{"compound": "chalcopyrite lithium gallium telluride", "method": "rVV10", "formation energy [eV/atom]": -0.60}
{"compound": "tetragonal Nb5Ge3", "method": "r2SCAN0", "formation energy [eV/atom]": -0.67}
{"compound": "Sb2O3", "space_group": "Fd-3m", "method": "BEEF-vdW, with its ensemble's spread", "formation energy [eV/atom]": -1.32, "measured": "formation enthalpy = -1440.6 kJ/mol for Sb4O6 (cubic, 298 K)"}
{"compound": "O21 Pb4 Se6 V2", "space_group": "Fdd2, #43", "method": "B3LYP", "formation energy [eV/atom]": -1.32}
{"compound": "Ce1 P2 S7 Tl2", "space_group": "P21/c, #14", "method": "SCAN", "formation energy [eV/atom]": -0.89}
{"compound": "zinc-blende GaSb", "space_group": "F-43m", "method": "vdW-DF3-opt2", "formation energy [eV/atom]": -0.13, "measured": "formation enthalpy = -41.9 kJ/mol"}
{"compound": "tetragonal Mo5Si3", "space_group": "I4/mcm", "method": "vdW-DF-cx", "formation energy [eV/atom]": -0.42, "measured": "formation enthalpy = -285 kJ/mol, or -0.369 eV/atom (298 K)"}
{"compound": "LiNO3", "space_group": "R-3c", "method": "r2SCAN+D3", "formation energy [eV/atom]": -1.06, "measured": "formation enthalpy = -482.9 kJ/mol (298.15 K, National Bureau of Standards evaluation of thermochemical measurements)"}
{"compound": "α-FeP4", "space_group": "P21/c", "method": "r2SCAN+rVV10", "formation energy [eV/atom]": -0.37}
{"compound": "beta-lead(II) fluoride", "method": "B3LYP", "formation energy [eV/atom]": -2.56, "measured": "formation enthalpy = -676.13 kJ/mol (beta)"}
{"compound": "rock-salt NbC", "space_group": "Fm-3m", "method": "r2SCAN", "formation energy [eV/atom]": -0.63, "measured": "formation enthalpy = -33 kcal/mol, or -0.716 eV/atom (NaCl type, 298 K)"}
{"compound": "rock-salt manganese(II) sulfide", "method": "RPBE", "formation energy [eV/atom]": -0.58, "measured": "formation enthalpy = -51.2 kcal/mol (α, 298 K)"}